How well do first-principles methods describe NaMnAs (P4/nmm)?

Lattice constant a. Calculations give 4.029 Å with PBEsol and 4.106 Å with PBE. Experiment gives 4.206 Å (neutron powder diffraction) and 4.213 Å (high-resolution X-ray diffraction).

Volume. Calculations give 18.2 Å³/atom with LDA, 19.5 Å³/atom with MACE-MPA-0 (machine-learned potential), 20.96 Å³/atom with r2SCANh, 20.16 Å³/atom with r2SCAN+rVV10, 18.62 Å³/atom with PET-OMat-S (machine-learned potential), 19.95 Å³/atom with PBE, 20.49 Å³/atom with r2SCAN, 19.01 Å³/atom with PBEsol, 21.37 Å³/atom with HSE06, 17.78 Å³/atom with MACE-MPA-0+D3(BJ) (machine-learned potential) and 20.83 Å³/atom with revPBE. Measurements give 20.87 Å³/atom (diffraction).

Lattice constant c. Calculations give 7.099 Å with PBE and 7.032 Å with PBEsol. In the lab it is 7.077 Å (neutron powder diffraction), 7.096 Å (high-resolution X-ray diffraction) and 7.082 Å (powder, 14 K, neutron diffraction).

Density. Calculations give 4.13 g/cm³ with r2SCAN, 4.448 g/cm³ with PBEsol, 3.96 g/cm³ with HSE06, 4.04 g/cm³ with r2SCANh, 4.23 g/cm³ with PBE and 4.2 g/cm³ with r2SCAN+rVV10. In the lab it is 4.09 g/cm³ (Cu2Sb type, measured density).